amorphous In-Zn mixed oxide with a molar In-to-Zn ratio of 1:3, Zn atom (bonded to 4 O; 2.36 Å from the defect) at interstitial H (charge -1; as a hydroxyl; nearest metals In at 2.3 Å, Zn at 2.4 Å, Zn at 2.6 Å, In at 2.7 Å and Zn at 2.7 Å) by DFT-r2SCAN (remark: not checked against measurements; a learned potential made the glass; it may ionize in a larger cell; metals trap two of the electrons, and in HSE06 such forms are almost never as stable as charge +1; without the cell's charged background, about 0.2 eV higher per unit of positive charge; with the core hole its sign may differ) => initial-state contribution to the Zn 1s binding energy shift from the average over Zn atoms in the defect-free film 0.24 eV, initial-state Zn 1s core-level shift (CLS) from the same atom's binding energy in the pristine structure 0.59 eV
aqueous half-reaction [CrO2F(OH)] + 2 H2O + 3 H⁺ + 3 e⁻ ⇌ [CrF(OH)2(H2O)3] by r2SCAN-D4/SMD//B3LYP-D4 with no outer waters (remark: the same calculation in ωB97M-V/SMD missed its lab check; the method's mean absolute error on like measurements is 0.26 V) => standard potential E° vs. SHE 0.81 V
interstitial H in amorphous In-Ga-Zn oxide (In:Ga:Zn = 2:1:2), mean over O sites bonded to 2 In + 2 Ga by DFT-r2SCAN (remark: a learned potential made the glass; not checked against measurements) => E − ⟨E⟩ over O sites at q = +1 0.24 eV
low-temperature Ni3Sn2, short axis b, intermediate axis a, long axis c by DFT-r2SCAN => lattice parameter a 7.092 Å, b-axis lattice constant 5.160 Å, length of lattice vector c 8.117 Å [measured: a = 7.121, b = 5.193, c = 8.145 Å (powder XRD, on the paper's own axes)]
CH2NH adsorbed on Si-terminated CoSi2(111) by detailed balance with unit sticking on RPBE//rev-vdW-DF2 (remark: the same calculation in rev-vdW-DF2 missed its lab check on binding energies) => log10 k_des (s⁻¹) at 200 °C 9.4, log10 k_des (s⁻¹) at 300 °C 10.8, log10 k_des (s⁻¹) at 400 °C 11.8
parallel-plate capacitor of wurtzite-type AlN(0001) with both Nb(110) plates grounded, 8 cation layers thick, bcc Nb strained to match the film, abrupt interfaces, single domain by TASK on r2SCAN+rVV10 geometries (remark: not checked against measurements) => out-of-plane E-field in the film (negative if depolarizing) 3.6 MV/cm
amorphous mixed oxide of indium, gallium and zinc in the atomic proportions 4:1:1, In atom (bonded to 5 O at 2.00 to 2.25 Å), no defects, quench #3 by HSE06 on r2SCAN geometries (remark: such values missed their lab check, which had only other elements; a learned potential made the glass; the sign means little, as η is near 1) => ¹¹⁵In nuclear quadrupole coupling constant (C_Q) -168 MHz
Ge-H oxidation of GeH(GeH3)F-H (Ge cluster model) by CH3COOOH(aq), 1 M etchant, +3 explicit H2O, multi-step oxidation by ωB97M-V/SMD//B3LYP-D4 (remark: this method missed its lab check; probably too high, as this functional overestimates saddles with a long O-O bond) => Gibbs energy of the second transition state relative to the separated reactants (Ge-O forms, H-O forms, Ge-H breaks and O-O breaks, 25 °C) 133.4 kJ/mol